Benchmark for C24H24F6PS16 (P-1)

Volume: calculated: r2SCAN+rVV10 11.91 Å³/atom | expt.: 12.77 Å³/atom (298 K, diffraction)